DFT results

1. TiCu (Pmma): r2SCAN+SOC total magnetic moment per atom 0.41 Bohr magnetons per atom
2. monoclinic CoInO4 (P21/c, no. 14): PBEsol+SOC total magnetic moment per atom 0.33 Bohr magnetons per atom
3. cubic CoMn2Sn (F-43m, no. 216), uniaxial strain ε = +1.2% along [111]: optB88-vdW total magnetic moment per atom 1.87 Bohr magnetons per atom; vs experimental value: unstrained CoMn2Sn (F-43m): saturation moment per atom = 0.745 μB (polycrystal, 5 K, SQUID)
4. TiPd2Zn3 (P4mm): DFT-HSE06 total magnetic moment per atom 0.17 Bohr magnetons per atom
5. Ba2MnO3 (Immm): PBEsol+U total magnetic moment per atom 0.60 Bohr magnetons per atom
6. tetragonal Al2Co3Mn (P4/mmm, no. 123): DFT (LDA) total magnetic moment per atom 0.70 Bohr magnetons per atom
7. trigonal S5SeSn2V (P3m1, no. 156): HSE06+D3(BJ) total magnetic moment per atom 0.11 Bohr magnetons per atom
8. tetragonal LaOTi (P4/nmm, no. 129): PBEsol+SOC total magnetic moment per atom 0.31 Bohr magnetons per atom
9. monoclinic Fe2MnS4 (C2/m, no. 12): DFT-HSE06 (remark: doubtful: the cells may be in different spin or electronic states, so their differences needn't come from the stated change) total magnetic moment per atom 0.71 Bohr magnetons per atom
10. RhCo2Al3 (P4/mmm): DFT-HSE06 total magnetic moment per atom 0.17 Bohr magnetons per atom
11. defect chalcopyrite Ga2MnSe4, -3.6% biaxial strain in (001), no Poisson relaxation: mBJ total magnetic moment per atom 0.71 Bohr magnetons per atom
12. tetragonal Al3CoPd2 (P4/mmm, no. 123): LDA+SOC total magnetic moment per atom 0.06 Bohr magnetons per atom
13. tetragonal FePd (I41/amd, no. 141): LAK total magnetic moment per atom 1.75 Bohr magnetons per atom; vs experimental value: Fe0.5Pd0.5 (alloy, Fm-3m): saturation moment per atom = 1.604 μB
14. cubic MnSn (P213, no. 198): HISS total magnetic moment per atom 2.07 Bohr magnetons per atom
15. monoclinic Cu2Ir2Ni (C2/m, no. 12): AM05 total magnetic moment per atom 0.02 Bohr magnetons per atom
16. tetragonal FeNiRh (I4mm, no. 107): DFT-PBEsol total magnetic moment per atom 1.09 Bohr magnetons per atom